First-principles data

Calculations on bcc elemental potassium (uniaxial strain ε = -2% along [110]) with MACE-MPA-0 (machine-learned potential) yield a volume of 74.5 Å³ per atom. As measured, unstrained K (Im-3m) has a volume of 71.77 Å³/atom (66 K, diffraction).
Calculations on delta-titanium(II) hydride [Fm-3m] with DFT (PBE) yield a volume of 7.2 Å³ per atom. When it is measured, the volume is 7.42 Å³/atom (diffraction).
Calculations on In3GaSb4 [P-43m] with PET-OMAD-S (machine-learned potential) yield a bulk modulus of 42 GPa.
Calculations on Ti2CuAl [P4/mmm] with EAM (force field) yield a volume of 16.0 Å³ per atom.
Calculations on YRu2Si2 [I4/mmm] with DFT (PBEsol) yield a density of states within about 0.2 eV of the Fermi level of 0.508 states/eV per atom, a Drude plasma energy (mean over directions) of 4.707 eV, a Drude plasma energy (in the basal plane) of 4.203 eV, a Drude plasma energy (along c) of 5.579 eV, a resistivity times mean free path, ρλ (mean over directions) of 12.77 10⁻¹⁶ Ω m² and a resistivity times mean free path, ρλ (in the basal plane) of 15.62 10⁻¹⁶ Ω m².
With DFT (PBE), we obtain for TiWMoAl [F-43m] (remark: doubtful: it includes the strain energy of another functional's geometry) a formation energy of -0.12 eV per atom.
With HSEsol, we obtain for marcasite-type FeSe2 [Pnnm] a computed smallest direct gap of 2.051 eV.
Calculations on rhombohedral perovskite potassium metaniobate (biaxial ε∥ = -1.5%, (0001) plane) with DFT (PBEsol) yield a lattice constant a of 5.572 Å, a lattice constant c of 7.015 Å, a density of 4.754 g/cm³, a mean distance to the nearest neighbour of 2.074 Å, a shortest distance from O to its first shell of neighbours of 1.903 Å and a longest distance from O to its first shell of neighbours of 2.083 Å. When unstrained KNbO3 (Amm2) is measured, the density is 4.59 g/cm³ (298 K).